Computed values

crystal	symmetry	case	functional	remark	result	expt.
Hg2AsI	P3m1	-	GGA-PBEsol	-	electronic density of states near the Fermi level (within about 0.2 eV) 0.307 states/eV per atom; mean Fermi speed 6.662 10⁵ m/s	-
AgAl	Fd-3m	-	GGA-PBEsol	-	density 6.711 g/cc; ⟨dNN⟩ 2.788 Å; lattice parameter along the a axis 6.439 Å; average nearest-neighbor distance at the 8-coordinate Ag site 2.788 Å	-
PrAlO2S	P4/mmm	-	GGA-PBE	-	density 5.541 g/cc; ⟨dNN⟩ 2.178 Å; lattice parameter along the a axis 3.896 Å; c-axis lattice parameter 4.579 Å; average nearest-neighbor distance at the 4-coordinate Al site 1.948 Å	-
InGaP2	Cm	-	GGA-PBE	-	average nearest-neighbor distance at the 4-coordinate P site 2.485 Å	-
B2 ZrRu	-	-	r²SCAN	-	electronic density of states near the Fermi level (within about 0.2 eV) 0.253 states/eV per atom; Voigt–Reuss–Hill shear modulus 89.99 GPa; VRH-averaged elastic modulus E 233.7 GPa; second-order elastic constant C11 365.3 GPa; second-order elastic constant C12 107.1 GPa; second-order elastic constant C44 70.43 GPa	-
NaCuTe	P4/nmm	-	GGA-PBE	-	lattice parameter along the a axis 4.409 Å; c-axis lattice parameter 7.149 Å; density 5.117 g/cc; ⟨dNN⟩ 2.878 Å	a = 4.38, c = 7.11 Å (diffraction)
Cu5Co4Ni	P4/mmm	-	GGA-PBE	doubtful: it includes the strain energy of another functional's geometry	formation enthalpy 0.25 eV/atom	-
GeSSe	P3m1	(0001) biaxial strain, ε∥ = -2.4%, ε⊥ = 0	PBE+D3	without LO-TO splitting	highest phonon wavenumber at q = 0 (without LO–TO splitting) 359 1/cm	-
HfZrSnSe6	-	nanosheet, biaxial strain ε∥ = +1.5%	GGA-PBEsol	-	E_vac − E_CBM 5.40 eV	-
epsilon-indium(II) selenide	-	-	r²SCAN	doubtful: it includes the strain energy of another functional's geometry	formation enthalpy -0.67 eV/atom	InSe (phase not stated): formation enthalpy = -28 kcal/mol (298 K)
Co3Ag	Pmmm	(001) in-plane biaxial strain of -1.5%	GGA-PBEsol	-	distance from Ag to its farthest first-shell neighbor 2.740 Å; out-of-plane strain normal to (001) 2.102 %	-
monostrontium ruthenate	Cmcm	at a pressure of 10 GPa	GGA-PBEsol	doubtful: the k-mesh, or the interpolation on it, may be too coarse	Fermi-level density of states 0.402 states/eV per atom	-
lead zirconate titanate 50/50	I4mm	ε_[001] = +0.5%, uniaxial	PET-MAD-S 1.6 (machine-learned potential)	-	mean atomic volume 13.6 Å³ per atom	-
Ba2BiTaO6	R-3	+1.5% biaxial strain in the (10-10) plane	GGA-PBEsol	-	mean atomic volume 15.8 Å³ per atom	-
Hf4CN3	C2/m	input structure: variant 1 in space group C2/m	GGA-PBEsol	-	electronic density of states near the Fermi level (within about 0.4 eV) 0.251 states/eV per atom	-
Sn6MgZnO8	-	nanosheet, biaxial strain ε∥ = +2%	r²SCAN	-	calculated band gap 2.90 eV	-
NaLiNb2O6	R3	+1.5% uniaxial strain along [0001]	SevenNet-0 (machine-learned potential)	-	mean atomic volume 12.1 Å³ per atom	-
PbHgS2	P3m1	-	PW91	-	harmonic average of the effective mass of holes over crystal directions 0.716 m₀	-
ZnAl2Se4	-	sheet	revPBE	-	calculated band gap 1.06 eV	-
Cr2Mn3B2	C2/c	-	GGA-PBE	-	mean atomic volume 9.5 Å³ per atom	-
brookite (titania)	-	ε_[001] = -2%, uniaxial	Buckingham (force field)	-	energy relative to the unstrained structure 2.775 meV atom⁻¹; stress along the uniaxial loading direction (positive for tension) -4.237 GPa	-
CdPbSSe	R3m	-	GGA-PBE	-	density 5.542 g/cc; ⟨dNN⟩ 2.697 Å; lattice parameter along the a axis 4.260 Å; c-axis lattice parameter 24.63 Å; average nearest-neighbor distance at the 4-coordinate Pb site 2.963 Å	-
Mo3Ge2Si4	Fmm2	-	WC	-	electronic density of states near the Fermi level (within about 0.2 eV) 0.102 states/eV per atom	-
Bi2PbSnO6	Pmm2	-	SevenNet-l3i5 (machine-learned potential)	-	formation enthalpy -1.15 eV/atom	-
VNbO4	Cmmm	-	GGA-PBE	-	distance from Nb to its farthest first-shell neighbor 2.014 Å	-
beta1-NiZn	-	(001) in-plane biaxial strain of +2%	PET-MAD-S 1.6 (machine-learned potential)	-	mean atomic volume 11.6 Å³ per atom	unstrained NiZn (P4/mmm): volume = 12.19 Å³/atom (diffraction)
bismuth triselenide	-	nanosheet	HSE06@PBE	-	E_vac − E_CBM 4.21 eV	-
Pb2AuTaO6	Fm-3m	-	SevenNet-l3i5 (machine-learned potential)	-	mean atomic volume 14.4 Å³ per atom	-
simple cubic elemental tin	-	at a pressure of 0.5 GPa	r²SCAN	-	Fermi-level density of states 0.540 states/eV per atom; Voigt–Reuss–Hill shear modulus 17.24 GPa; VRH-averaged elastic modulus E 46.93 GPa; second-order elastic constant C11 129.4 GPa; second-order elastic constant C12 20.03 GPa; second-order elastic constant C44 5.85 GPa	Sn (I41/amd) at ambient pressure: shear modulus = 18 GPa (cast); Sn (tetragonal (white tin), I41/amd) at ambient pressure: Young's modulus = 53 GPa
lithium bismuthate	R-3c	-	MACE-MPA-0+D3(BJ) (machine-learned potential)	-	Voigt–Reuss–Hill shear modulus 50.15 GPa; VRH-averaged elastic modulus E 131.2 GPa; second-order elastic constant C11 191.7 GPa; second-order elastic constant C12 87.20 GPa; second-order elastic constant C13 77.90 GPa; second-order elastic constant C33 158.7 GPa	-
K3CdFe2F9	P4/mmm	-	PBE+U	-	lattice parameter along the a axis 4.330 Å; c-axis lattice parameter 12.68 Å	-
Li7TaO6	R3	ε_[1-100] = +0.75%, uniaxial	PET-OMat-S (machine-learned potential)	-	energy relative to the unstrained structure 0.209 meV atom⁻¹; stress along the uniaxial loading direction (positive for tension) 0.929 GPa	-